DFT results

Within rev-vdW-DF2, an ultrathin sheet of Sn2InSbTe5 (P21) (2 layers) (remark: doubtful: differences from other cells or methods may come from unequal k-meshes, smearings or other settings) is found to have a hole mass (harmonic mean over directions) of 0.225 m_e.

An ultrathin sheet of InTaOBr4 (C2) (2 layers) was studied in DFT (PBEsol), where its hole mass (harmonic mean over directions) equals 0.412 m_e.

CaBiSbO4 (Cm) was studied in mBEEF, where its hole mass (harmonic mean over directions) equals 2.147 m_e and its energy of mixing from CaBi2O4 and CaSb2O4 in the C2/m structure equals 15.93 meV/atom.

Within r2SCAN meta-GGA, Rb2KRhCl6 (P-3m1) (remark: doubtful) is found to have a hole mass (harmonic mean over directions) of 5.087 m_e.

Within HSE06+D3, a sheet of HgPF6Br (P1) (1 layer) (remark: doubtful) is found to have a hole mass (harmonic mean over directions) of 0.846 m_e.

Within r2SCAN meta-GGA, NbCoGe (F-43m) (remark: doubtful) is found to have a hole mass (harmonic mean over directions) of 1.173 m_e.

PbCdSn2Se2S2 (C2/m) was studied in LDA (VWN) (remark: doubtful: the gap is so narrow that the bands may be inverted), where its hole mass (harmonic mean over directions) equals 0.227 m_e.

Within DFT (PBEsol), Li2BaCaP2 (P-3m1) is found to have a hole mass (harmonic mean over directions) of 0.222 m_e, a shear modulus (Hill average) of 35.57 GPa, a Young's modulus (Hill average) of 85.61 GPa, an elastic constant C11 of 103.0 GPa and an elastic constant C12 of 21.40 GPa.

BaCaAs2 (P-6m2) was studied in TASK, where its hole mass (harmonic mean over directions) equals 0.788 m_e.

Ca3PbGe2O8 (C2) was studied in DFT (PBEsol), where its hole mass (harmonic mean over directions) equals 1.332 m_e, its shear modulus (Hill average) equals 34.16 GPa, its Young's modulus (Hill average) equals 91.22 GPa, its highest zone-centre vibration of the computed cell equals 736.3 cm⁻¹, its Poisson's ratio (Hill average) equals 0.335 and its longitudinal speed of sound in a polycrystal equals 5.271 km/s.

Within r²SCAN+D3(BJ), NaCN4H3O (Pmma) (remark: doubtful) is found to have a hole mass (harmonic mean over directions) of 1.685 m_e.

YAgSSe (R-3m) was studied in r2SCAN meta-GGA, where its hole mass (harmonic mean over directions) equals 1.127 m_e.

Within r²SCAN+D3(BJ), an ultrathin sheet of InGa3Te2Se2 (Cm) (2 layers) is found to have a hole mass (harmonic mean over directions) of 0.227 m_e.

Ti4N4SO (Cm) was studied in r²SCAN+D3(BJ), where its hole mass (harmonic mean over directions) equals 3.250 m_e.

Cs2MnBr6 (Fm-3m) was studied in HSE06 hybrid DFT (remark: doubtful), where its hole mass (harmonic mean over directions) equals 1.567 m_e.

CdHg2Zn2Te5 (R3m) was studied in mBEEF (remark: doubtful: the gap is so narrow that the bands may be inverted), where its hole mass (harmonic mean over directions) equals 0.072 m_e.

Within r²SCAN+D3(BJ), an ultrathin sheet of SrThBr6 (Pmma) (1 layer) is found to have a hole mass (harmonic mean over directions) of 1.032 m_e.

Cs2KMoBr4Cl2 (I4/mmm) was studied in revTPSS (remark: doubtful), where its hole mass (harmonic mean over directions) equals 3.066 m_e.

Ag2CdSiS2Se2 (P1) was studied in r2SCAN meta-GGA, where its hole mass (harmonic mean over directions) equals 1.018 m_e.

Within BLYP+D3, Bi4Sb2Se9 (C2/m) is found to have a hole mass (harmonic mean over directions) of 0.715 m_e.

NaFeO6I (P312) was studied in r2SCAN meta-GGA, where its hole mass (harmonic mean over directions) equals 2.541 m_e and its largest spin moment on one atom equals 1.732 μB.

CaV2O6 (C2/c) was studied in BEEF-vdW (remark: doubtful), where its hole mass (harmonic mean over directions) equals 3.429 m_e.

An ultrathin sheet of GeSe (R-3m) (1 layer) was studied in DFT-LDA, where its hole mass (harmonic mean over directions) equals 0.240 m_e.

Within r2SCAN meta-GGA, TiSi3C4 (Cm) is found to have a hole mass (harmonic mean over directions) of 1.170 m_e.

Within rev-vdW-DF2, a sheet of AgPbI3 (Cmc21) (1 layer) (remark: doubtful: the result may have an error that comes from the set-up or the analysis) is found to have a hole mass (harmonic mean over directions) of 0.981 m_e.

Within r2SCAN meta-GGA, SiP (R3m) is found to have a hole mass (harmonic mean over directions) of 0.485 m_e.

Cs2PbCd2Se4 (C2/m) was studied in HSE06 hybrid DFT, where its hole mass (harmonic mean over directions) equals 1.107 m_e.

SbTeCl (P3m1) was studied in PBEsol+D3(BJ), where its hole mass (harmonic mean over directions) equals 0.667 m_e.

ZrS3 (P21/m) was studied in GLLB-SC, where its hole mass (harmonic mean over directions) equals 0.769 m_e. Measurements on it find a hole mass of 0.87 m_e (along b, nano-ARPES).

Within r²SCAN+SOC, Ba2MgAs2 (Cmc21) is found to have a hole mass (harmonic mean over directions) of 0.429 m_e.

Within r2SCAN meta-GGA, Sc2AsPO6 (R3m) is found to have a hole mass (harmonic mean over directions) of 4.733 m_e, a shear modulus (Hill average) of 29.66 GPa, a Young's modulus (Hill average) of 80.54 GPa, an elastic constant C11 of 187.7 GPa, an elastic constant C12 of 116.4 GPa and an elastic constant C13 of 62.81 GPa.

Ba2SnSiS6 (C2) was studied in r2SCAN meta-GGA, where its hole mass (harmonic mean over directions) equals 1.338 m_e and its median energy of the optical transitions equals 6.636 eV.